Calculated properties

EV93 run on Y2Sc3InN6 (space group No. 156) finished: calculated widest gap in the density of states around EF = 0.641 eV, calculated energy separation between the highest filled and lowest empty states = 0.641 eV
r2SCAN run on FrRb2Au3 (space group No. 123), neutral v_Au center (next to 6 Au and 8 Rb), 24-atom cell finished: calculated widest gap in the density of states around EF = 1.138 eV, calculated energy separation between the highest filled and lowest empty states = 0.000 eV
r2SCAN run on SmSeO3Cl (010) surface (space group No. 62), 3.6 Å film finished: total magnetic moment per atom = 0.83 μB per atom
PBEsol run on Ca3YZr2N6 (space group C2/m) finished: enthalpy of formation = -1.49 eV atom⁻¹
WC run on Ag2TlAsS4 (010) surface (space group No. 23), 16.9 Å film (remark: doubtful: the cells may differ in a second way, such as a distortion that only some of them made, so their differences needn't come from the stated change) finished: E_vac − E_CBM = 4.16 eV
HSEsol run on scheelite-type LuVO4 (space group I41/a), Ta substituting for Lu, 1 in 4 (remark: doubtful) finished: calculated widest gap in the density of states around EF = 1.907 eV [experimental value: undoped LuVO4 (I41/amd): band gap = 3.8 eV (single crystal)]
r2SCAN+SOC run on MgScPd4Sn2 (space group No. 166), neutral v_Mg center, 32-atom cell finished: average DOS within approximately ±0.4 eV of the Fermi level = 0.435 states/eV per atom
PET-MAD-S 1.6 (machine-learned potential) run on Ba3Sr2SnS6 (space group No. 5) finished: enthalpy of formation = -2.12 eV atom⁻¹
vdW-DF-cx run on rubidium tetrachlorochromate(II) (space group No. 139), (100) surface plane, 9.9 Å film finished: total magnetic moment per atom = 0.57 μB per atom
r2SCAN run on BaFeP (space group P4/nmm), (100) surface, 5.7 Å film finished: average DOS within approximately ±0.2 eV of the Fermi level = 0.555 states/eV per atom, spin polarization ratio near the Fermi energy = -49.44 %, maximum site-projected spin moment = 2.773 μB
r2SCAN run on Mn2Fe3Co4Ni3 (space group No. 8) finished: average DOS within approximately ±0.4 eV of the Fermi level = 0.811 states/eV per atom, spin polarization ratio near the Fermi energy = -52.49 %, maximum site-projected spin moment = 3.142 μB
LDA run on TaWN2 (010) surface (space group No. 36), 8.7 Å film finished: electron work function = 4.42 eV
OFR2 run on Ca3Mg2Ag (space group No. 123) finished: average DOS within approximately ±0.4 eV of the Fermi level = 0.766 states/eV per atom
HSE06 run on L21 TiFe2Si finished: calculated minimum vertical band gap = 2.105 eV [experimental value: TiFe2Si (full Heusler L2_1, Fm-3m): band gap = 0.4 eV (film, 300 K, optical absorption)]
HSE12s run on cadmium bromide, Zn_Cd center in a sheet, 1 in 12 finished: E_vac − E_VBM = 8.26 eV
r2SCAN run on Hf3Zr3FeBi2 (space group No. 157), Na_Zr center, 1 in 9 finished: average DOS within approximately ±0.4 eV of the Fermi level = 0.715 states/eV per atom